At the optB88-vdW level, HfZr2S6 (P-3m1, no. 164) shows a hole mass (harmonic mean over directions) of 0.781 m_e. According to DFT (PBE), SbFeO3 (R3c, no. 161) (remark: without LO-TO splitting) has a highest zone-center phonon frequency of 616 cm⁻¹. At the LAK level, Co3PtSi4 (R3, no. 146) (+2% axial strain in the [0001] direction) shows a calculated band gap of 0.00 eV. At the DFT (PBEsol) level, Pb2ZrNbO6 (R3m, no. 160) shows a formation energy of -2.29 eV per atom. At the DFT (PBE) level, InP shows a volume of 26.4 Å³ per atom. Measurements on it find a volume of 25.03 Å³/atom (diffraction). According to DFT (PBE), Co (Fm-3m, no. 225) has a net magnetic moment of 1.63 μB per atom. Experimentally, it has a saturation moment per atom of 1.7 μB (fcc, approximate value). At the PET-OMat-S (machine-learned potential) level, Mn3AlC (Pm-3m, no. 221) shows a volume of 11.0 Å³ per atom. According to GFN1-xTB (tight binding), In6AlP4As3 (R3m, no. 160) ([0001] axis strained by +1%, remaining dimensions unchanged) has an energy relative to the unstrained cell of 0.854 meV/atom and a uniaxial stress, positive in tension of 1.035 GPa. At the DFT (PBE) level, RuNiBi2 (P-3m1) (-0.8% biaxial strain in the (0001) plane) shows a volume of 20.4 Å³ per atom. According to DFT (PBE), ZnSiN2 (P3m1, no. 156) (+1% axial strain in the [0001] direction) has a volume of 10.9 Å³ per atom. According to DFT (r2SCAN), theta-Ni2Si (P6_3/mmc, no. 194) has a density of states within about 0.2 eV of the Fermi level of 0.550 states/eV per atom. According to DFT (PBEsol), Pb2SnCd2S5 (R3m, no. 160) has a hole mass (harmonic mean over directions) of 0.490 m_e. According to DFT (PBEsol), cubic double perovskite Cs2AgInBr6 (at 4.5 GPa) has a lattice constant a of 10.51 Å, a density of 5.542 g/cm³, a mean distance to the nearest neighbour of 2.838 Å, a shortest distance from Cs to its first shell of neighbours of 3.715 Å, a longest distance from Cs to its first shell of neighbours of 3.715 Å and a change in volume of -10.79 %. In the lab, Cs2AgInBr6 (cubic double perovskite, Fm-3m) at ambient pressure shows a = 11 Å (powder, XRD). At the DFT (PBEsol) level, NbFe6Si6 (P6/mmm) shows a net magnetic moment of 0.54 μB per atom. At the DFT (PBEsol) level, ScSbSeTe2 (P2_1/m, no. 11) (under biaxial strain of -3% in the (001) plane) shows a hole mass (harmonic mean over directions) of 0.552 m_e. According to DFT (PBE), In2AlP2Sb (Imm2, no. 44) has a calculated smallest direct gap of 0.301 eV.